{"compound": "hexagonal cadmium(II) telluride", "space_group": "P63mc", "system": "+0.8% biaxial strain in the (0001) plane", "method": "DFT (PBE)", "calculated lowest direct bandgap [eV]": 0.818, "observed": "CdTe (wurtzite, P63mc): band gap 1.53 eV (nanostructure, micro-photoluminescence)"}
{"compound": "Pb2BiTaO6", "space_group": "Amm2", "system": "+3.38% shear strain between [001] and [100]", "method": "hybrid DFT (HSE06)", "calculated lowest direct bandgap [eV]": 2.857}
{"compound": "S3Se3Sn2Ti", "system": "two-dimensional crystal", "method": "hybrid DFT (HSE06)", "calculated lowest direct bandgap [eV]": 1.351}
{"compound": "trigonal lanthanum lutetium oxide", "space_group": "P3m1", "system": "+1% uniaxial strain along [0001]", "method": "DFT (LDA)", "calculated lowest direct bandgap [eV]": 4.318, "observed": "unstrained LaLuO3 (perovskite, Pnma): optical gap 5.6 eV"}
{"compound": "orthorhombic lanthanum aluminium oxide", "space_group": "Imma", "system": "+2.4% biaxial strain in the (001) plane", "method": "HSE06@PBE", "calculated lowest direct bandgap [eV]": 5.528, "observed": "unstrained LaAlO3 (perovskite, R-3c): band gap 5.6 eV"}
{"compound": "trigonal As3Ga5InP3", "space_group": "P3m1", "method": "HSE06@PBE", "calculated lowest direct bandgap [eV]": 1.196}
{"compound": "monoclinic ordered Si0.5Ge0.5", "space_group": "Cm", "method": "hybrid DFT (HSE06)", "calculated lowest direct bandgap [eV]": 0.931}
{"compound": "rhombohedral lanthanum oxide fluoride", "method": "GW (G0W0@PBEsol)", "calculated lowest direct bandgap [eV]": 6.877}
{"compound": "rhombohedral GeSSnTe", "space_group": "R3m", "method": "DFT (PBEsol)", "calculated lowest direct bandgap [eV]": 0.192}
{"compound": "orthorhombic ordered Cd0.25Mg0.75S", "space_group": "Amm2", "method": "HSE06@PBE", "calculated lowest direct bandgap [eV]": 3.573}
{"compound": "SnSi5", "space_group": "P3m1", "method": "PBE0", "calculated lowest direct bandgap [eV]": 1.628}
{"compound": "orthorhombic ordered PbS0.5Se0.5", "space_group": "Amm2", "method": "PBE0", "calculated lowest direct bandgap [eV]": 2.087, "observed": "PbS0.5Se0.5 (alloy, Fm-3m): band gap 0.33 eV (300 K)"}
{"compound": "orthorhombic GeO6Zr2", "space_group": "Immm", "method": "PBE0@PBE", "calculated lowest direct bandgap [eV]": 3.198}
{"compound": "InBN2", "space_group": "R3m", "method": "DFT (r2SCAN)", "calculated lowest direct bandgap [eV]": 1.142}
{"compound": "HfZrGe2O8", "space_group": "I-4", "system": "+0.8% biaxial strain in the (001) plane", "method": "revTPSS", "calculated lowest direct bandgap [eV]": 3.967}
{"compound": "gamma-trisilicon tetranitride", "system": "-1% biaxial strain in the (001) plane", "method": "DFT (LDA)", "calculated lowest direct bandgap [eV]": 3.179, "observed": "unstrained Si3N4 (c (cubic), Fd-3m): band gap 4.8 eV"}
{"compound": "tetragonal barium calcium tungsten oxide", "space_group": "I4/m", "system": "+2.4% biaxial strain in the (110) plane, other dimensions held", "method": "DFT (PBEsol)", "calculated lowest direct bandgap [eV]": 2.878, "observed": "unstrained Ba2CaWO6 (I4/m): optical gap 3.6 eV (at room temperature, from the onset of optical absorption)"}
{"compound": "shcherbinaite (divanadium pentoxide)", "system": "+0.5% biaxial strain in the (100) plane", "method": "DFT (PBEsol)", "calculated lowest direct bandgap [eV]": 2.066, "observed": "unstrained V2O5 (Pmmn): smallest direct gap 2.3 eV (powder, diffuse reflectance)"}
{"compound": "orthorhombic strontium titanium trioxide", "space_group": "Amm2", "method": "DFT (PBEsol)", "calculated lowest direct bandgap [eV]": 2.327, "observed": "SrTiO3 (cubic perovskite): smallest direct gap 3.75 eV (298 K, Gamma-Gamma)"}
{"compound": "monoclinic Bi2Cl8Hg3S2", "space_group": "C2/m", "system": "-3% biaxial strain in the (001) plane", "method": "GLLB-SC", "calculated lowest direct bandgap [eV]": 5.123, "observed": "unstrained Bi2Cl8Hg3S2 (C2/m): band gap 3.26 eV (optical measurement)"}
{"compound": "orthorhombic ordered Sc0.8In0.2N", "space_group": "Immm", "system": "-1.6% biaxial strain in the (010) plane", "method": "DFT (LDA)", "calculated lowest direct bandgap [eV]": 0.768}
{"compound": "Si2N2O", "space_group": "Cmc21", "system": "+3% biaxial strain in the (100) plane, other dimensions held", "method": "WC", "calculated lowest direct bandgap [eV]": 4.648}
{"compound": "trigonal Ge2SbScTe5", "space_group": "P3m1", "method": "PBE0", "calculated lowest direct bandgap [eV]": 1.300}
{"compound": "Ca2ZrSnO6", "space_group": "P4/mmm", "method": "DFT (PBE)", "calculated lowest direct bandgap [eV]": 3.011}
{"compound": "monoclinic BiCdClO2", "space_group": "P21/m", "system": "+0.5% uniaxial strain along [001]", "method": "PBE+D3", "calculated lowest direct bandgap [eV]": 3.030}
{"compound": "wurtzite boron nitride", "method": "GW (G0W0@PBE)", "calculated lowest direct bandgap [eV]": 10.25, "observed": "BN (hexagonal layered, P63/mmc): smallest direct gap 6.36 eV (film, 300 K, photocurrent excitation spectroscopy)"}
{"compound": "orthorhombic hafnium germanate", "space_group": "Cmmm", "system": "on the lattice of HfSnO4", "method": "DFT (LDA)", "calculated lowest direct bandgap [eV]": 0.846}
{"compound": "orthorhombic CdTe6Zn5", "space_group": "Amm2", "method": "r²SCAN+rVV10", "calculated lowest direct bandgap [eV]": 0.357}
{"compound": "Ga2SeS", "system": "sheet, +1.5% biaxial strain in its plane", "method": "PBE+D3(BJ)", "calculated lowest direct bandgap [eV]": 1.965}
{"compound": "monoclinic ordered Mg0.5Cd0.5Cl2", "space_group": "P2/m", "method": "LDA (VWN)", "calculated lowest direct bandgap [eV]": 3.512}
{"compound": "tetragonal Ba2O6TiZr", "space_group": "P4mm", "method": "hybrid DFT (HSE06)", "calculated lowest direct bandgap [eV]": 3.999}
{"compound": "indium monophosphide", "system": "+1% biaxial strain in the (001) plane", "method": "PBEsol+D3(BJ)", "calculated lowest direct bandgap [eV]": 0.637, "observed": "unstrained InP (zincblende, F-43m): band gap 1.34 eV (300 K, direct)"}